DFT results

PBEsol gives Ga1 La1 Pd2 (No. 194) an enthalpy of formation of -0.83 eV per atom. HSE06 predicts that Ti3 W5 (No. 6) has a density of electronic states g(E) within roughly 0.2 eV on either side of the Fermi level of 0.676 states/eV per atom. r2SCAN gives ordered ZnS0.5Se0.5 (No. 115) (under 1.5 GPa) a lowest zone-centre optic mode frequency (negative when imaginary) of 62.97 1/cm. HSE06 gives InGa3P3As (Amm2) a mean atomic volume of 22.3 Å³ per atom. r2SCAN gives ordered Cd0.5Zn0.5Se0.75Te0.25 (No. 6) a mean atomic volume of 27.2 Å³ per atom. r2SCAN gives Mg2 O1 S3 Sn1 (No. 8) a hole effective mass m_h* harmonically averaged over directions of 0.604 m_0. PBEsol on HSE06 bands + spin-orbit coupling gives C1 S1 Y2 (No. 160) a direction-averaged μ_e at 300 K of 324.6 cm2/V·s, a basal-plane electron mobility at 300 K of 384.0 cm2/V·s, an electron mobility parallel to c at 300 K of 205.7 cm2/V·s, an electron mobility μ_n (avg. in strained plane, T = 300 K) of 294.9 cm2/V·s and an out-of-plane electron mobility at 300 K under in-plane strain of 384.0 cm2/V·s. LDA predicts that Ni1 V1 (No. 221) (remark: doubtful) has an enthalpy of formation of 0.04 eV per atom. r²SCAN+rVV10 predicts that ZrVS3Se (P3m1) has a lowest zone-centre optic mode frequency (negative when imaginary) of -73.70 1/cm. r2SCAN predicts that As1 B4 N1 P2 (No. 8) has an enthalpy of formation of -0.26 eV per atom. r²SCAN-L predicts that As1 B1 Ga1 Sb1 (No. 25) has an enthalpy of formation of 0.11 eV per atom. r2SCAN gives Ag5 Cu3 (No. 123) (uniaxial strain ε = +1.5% along [110]) a density of electronic states g(E) within roughly 0.2 eV on either side of the Fermi level of 0.269 states/eV per atom. r2SCAN predicts that ordered Sr2BO3Br0.5Cl0.5 (No. 156) (using the Ba4B2O6BrCl cell parameters) has a static relative permittivity of 13.9. LDA predicts that ordered Mg0.25Cd0.75Te (No. 160) has a mean atomic volume of 33.0 Å³ per atom. HSE06 gives ordered Ge0.25Si0.75 (No. 63) a calculated band gap of 1.07 eV. PBEsol predicts that Al1 Ga1 N3 Sc1 (No. 44) (uniaxial strain ε = -0.75% along [010]) (remark: doubtful) has an average κ_L at 300 K of 8.312 W/(m·K) and an orientation-averaged phonon thermal conductivity at 300 K for isotopically pure material of 8.329 W/(m·K). LDA gives As1 H1 Sr1 Zn1 (No. 156) a lowest zone-centre optic mode frequency (negative when imaginary) of 125.9 1/cm. PBEsol gives ordered Ga0.5Al0.5P (No. 115) a lowest zone-centre optic mode frequency (negative when imaginary) of 116.6 1/cm, an average κ_L at 300 K of 47.10 W/(m·K), a κ_L perpendicular to c at 300 K of 49.80 W/(m·K), a c-axis κ_lat at 300 K of 41.70 W/(m·K) and an orientation-averaged phonon thermal conductivity at 300 K for isotopically pure material of 48.22 W/(m·K). r2SCAN predicts that Nb3Al5 (Cmmm) has a mean atomic volume of 16.3 Å³ per atom. WC gives Ga1 O4 P1 (No. 82) an enthalpy of formation of -2.12 eV per atom. When Ga1 O4 P1 (trigonal, P3121) is measured, the formation enthalpy is -1413 kJ/mol, or -2.441 eV/atom. PBEsol predicts that Fe1 O2 (No. 102) (uniaxial strain ε = +1.6% along [100]) has a mean atomic volume of 8.7 Å³ per atom. In the lab, unstrained Fe1 O2 (P1) shows a volume of 14.21 Å³/atom (diffraction). PBEsol gives Cu3 S4 Zr1 (No. 215) (remark: without LO-TO splitting) a highest phonon wavenumber at q = 0 (without LO–TO splitting) of 409 1/cm. r²SCAN+D4 gives ordered In0.75Al0.25As (No. 160) (uniaxial strain ε = +1.6% along [11-20]) a calculated E_g (direct) of 0.487 eV. OFR2 gives Ga1 Ge1 La1 Pt2 (No. 107) a density of electronic states g(E) within roughly 0.2 eV on either side of the Fermi level of 0.725 states/eV per atom.